Computed values

Np (space group P4/nmm), +3.6% biaxial strain in the (001) plane, other dimensions held by SOGGA11 => density of states N(E) averaged over approximately E<sub>F</sub> ± 0.2 eV 2.493 states/eV per atom, average v<sub>F</sub> 1.786 10⁵ m/s, elastic strain energy 94.93 meV per atom, mean in-plane stress σ<sub>∥</sub> (positive = tensile) 22.71 GPa
In<sub>2</sub>GaAl<sub>2</sub>As<sub>5</sub> (space group I-4m2) by PET-OMAD-S (machine-learned potential) => bulk modulus 60 GPa
mercurous sulphate (space group P2/c), under biaxial strain of -1.2% in the (001) plane by r2SCAN+D3(BJ) => a 6.260 Å, b 4.341 Å, lattice parameter c 8.500 Å, density 7.160 g/cc, nearest-neighbor distance averaged over all atoms 1.683 Å, shortest bond length from Hg to its first coordination sphere 2.200 Å [observed: Hg2SO4 (P2/c): a = 6.277, b = 4.429, c = 8.36 Å (single crystal, 295 K, single-crystal X-ray diffraction, on the paper's own axes)]
ScMn<sub>2</sub>Ga<sub>4</sub> (space group I4/mmm) by DFT-HSE06 (remark: doubtful) => volume 16.8 A^3/atom
SrMoS<sub>4</sub> (space group I4<sub>1</sub>/amd), ε<sub>biax</sub> = +4.5% in the (001) plane, all other strains zero by vdW-DF-cx => electron band mass 0.65 m_0
CoPd<sub>3</sub>Fe<sub>3</sub> (space group R3m) by SevenNet-0 (machine-learned potential) => volume 13.5 A^3/atom
Sr<sub>2</sub>Ca<sub>2</sub>AsBiO (space group I4mm), under biaxial strain of +3% in the (110) plane by DFT-r2SCAN (remark: doubtful) => extinction coefficient k at 589 nm 0.300
C<sub>8</sub>H<sub>26</sub>Al<sub>2</sub>N<sub>4</sub> (space group P-1) by HSE06+D3 => volume 8.3 A^3/atom
Cd<sub>4</sub>HgS<sub>4</sub>Te (space group Cm) by DFT (LDA) => calculated electronic band gap 0.00 eV
Zr<sub>8</sub>SiC<sub>3</sub> (space group R-3m), at a pressure of 8 GPa by DFT-r2SCAN => ΔV/V<sub>0</sub> -6.516 %
V<sub>6</sub>MnCo (space group Cmmm), at a pressure of 7.5 GPa by DFT-HSE06 => density of states N(E) averaged over approximately E<sub>F</sub> ± 0.4 eV 0.609 states/eV per atom
LiNbCoAl (space group F-43m), -0.8% uniaxial strain parallel to [110] by DFT-HSE06 => absorption edge at α = 10 μm⁻¹ 1.767 eV, R(589 nm) 55.66 %, RI at 589 nm 6.454, extinction coefficient k at 589 nm 1.630, RI at 193 nm 1.679, extinction coefficient k at 193 nm 2.083